3R-ZrCl₂, freestanding sheet, N = 3 layers
functional: PET-OMat-S+D3(BJ) (machine-learned potential)
cleavage energy Ecl: 0.33 J/m²

rocksalt LiCl (Fm3̄m, No. 225)
functional: HSE06
theoretical minimum direct band gap: 7.693 eV
experiment: band gap 9.4 eV

Al₅InN₆ (C2/m, No. 12)
functional: PBEsol
cell volume per atom: 9.1 Å³ per atom

Zn₂InAl₃O₈ (Cm, No. 8), neutral vacant O site (site 2 of 8), supercell of 28 atoms
functional: PBE
mean radial displacement of the defect's first coordination shell (positive outward): 0.045 Å
maximum atomic displacement in the host lattice: 0.638 Å

HfZrO4 (P21/m), (010) surface, 7.2 Å film
functional: HSE06@PBE
theoretical minimum direct band gap: 5.575 eV

Zr2Si (I4/mcm), (101) surface, 4.1 Å film
functional: RPBE
remark: doubtful: it includes the strain energy of another functional's geometry
surface energy per unit area: 1.79 J/m²

HfZrTi₂Si₈ (Cm, No. 8), neutral Ti antisite on the Si site (site 2 of 6), pure-element reservoirs, 24-atom supercell
functional: vdW-DF-cx
remark: doubtful: it includes the strain energy of another functional's geometry
formation energy E_f: 0.02 eV

TiVO₃ (R3c, No. 161), neutral vanadium antisite on the Ti site, supercell of 40 atoms
functional: LDA
remark: doubtful
theoretical electronic gap between occupied and empty levels: 0.000 eV